When tetragonal CaZn2In [P4/mmm] (constrained to the CaAu2In lattice) is calculated with vdW-DF-cx, the electronic density of states near the Fermi level (within about 0.2 eV) is 0.521 states/eV per atom and the average electron speed at the Fermi level is 7.705 10⁵ m/s.
When Rb2YbCl4 [I4/mmm] is calculated with PET-OMat-S (machine-learned potential), the formation energy per atom is -2.04 eV atom⁻¹.
We ran PBEsol on rhombohedral SrPbO3 (strontium plumbate) [R-3] and found that its volume is 15.8 Å3/atom. Measurements on SrPbO3 (Pnma) find a volume of 14.54 Å³/atom (diffraction).
When cubic Rb2AgAsF6 [Fm-3m] is calculated with r²SCAN, the static εr is 18.6.
When tetragonal LaTi2Zn [P4/mmm] is calculated with HSE06 (remark: doubtful), the electronic density of states near the Fermi level (within about 0.2 eV) is 0.586 states/eV per atom.
When orthorhombic SrCaSn2O6 [Amm2] is calculated with PBEsol, the static εr is 13.3.
When ZnGa2GeN4 [I-42m] (+4.5% biaxial strain in the (001) plane, other dimensions held) is calculated with HSE06, the computed VBM–CBM gap is 2.27 eV. In the lab, unstrained ZnGa2GeN4 (alloy, P63mc) shows a band gap of 3.02 eV.
We ran optB88-vdW on TiSi2C3 [P3m1] and found that its formation energy per atom is -0.24 eV atom⁻¹.
We ran PBEsol on hexagonal ZrNi2Cd3 [P6/mmm] and found that its volume is 17.3 Å3/atom.
We ran LDA on rock-salt PbSe [Fm-3m] and found that its bulk modulus B0 is 59 GPa. Measurements on it find a bulk modulus of 54.1 GPa (298 K).
We ran PBEsol on antiperovskite Ti3InN (uniaxial strain ε = +1.5% along [001]) and found that its computed VBM–CBM gap is 0.00 eV.
When orthorhombic Rb3TaTe2Po2 [Fmm2] is calculated with r²SCAN, the mh* (harmonic average over directions) is 0.795 m_e and the highest phonon frequency at q = 0 for the cell used in the calculation is 216.1 cm-1.